DFT results

Ga2AlInAs4 in Amm2, No. 38 | DFT (PBEsol) | volume: 24.0 Å³/atom
IrO2 in P42/mnm | r2SCAN meta-GGA | volume: 10.6 Å³/atom [measured: volume 10.68 Å³/atom (diffraction)]
Pd2Pt2Al in C2/m | DFT (PBEsol) | volume: 14.5 Å³/atom
3R-molybdenum disulfide, +2% uniaxial strain along [0001] | r2SCAN+D3(BJ) | volume: 18.1 Å³/atom [measured: unstrained MoS2 (R3m): volume 17.68 Å³/atom (diffraction)]
Bi6Ca4O13 in Amm2, No. 38, at 10 GPa | DFT (PBEsol) | volume: 14.3 Å³/atom
Ti3WC4 in P-6m2, No. 187 | BEEF-vdW | volume: 10.8 Å³/atom
GaAuZr in F-43m, No. 216 | SevenNet-l3i5 (machine-learned potential) | volume: 21.2 Å³/atom
CuSc6P2 in P-62m, No. 189 | HSE06 hybrid DFT | volume: 19.3 Å³/atom
CoWN2 in P63mc | HSE06 hybrid DFT (remark: not the ground state) | volume: 10.4 Å³/atom
ZrTi2SnS8 in P2/m, -0.75% biaxial strain in the (001) plane | r2SCAN+D3(BJ) | volume: 20.9 Å³/atom
Ag2B2Te3Se in C2 | r2SCAN meta-GGA | volume: 22.9 Å³/atom
Nb in Fddd, -0.75% biaxial strain in the (010) plane | EAM (force field) | volume: 18.2 Å³/atom [measured: unstrained Nb (Im-3m): volume 18.56 Å³/atom (diffraction)]
Pb2PtCaO6 in Cmmm, No. 65, +3% uniaxial strain along [100] | DFT-LDA | volume: 14.2 Å³/atom
Ga5As4Sb in Imm2, No. 44 | r2SCAN+D3(BJ) | volume: 23.5 Å³/atom
IrCsTe2 in R-3m, No. 166, +2.25% uniaxial strain along [0001] | r2SCAN meta-GGA | volume: 31.4 Å³/atom
Ca6Se5 in C2/m, No. 12 | DFT (PBEsol) | volume: 27.1 Å³/atom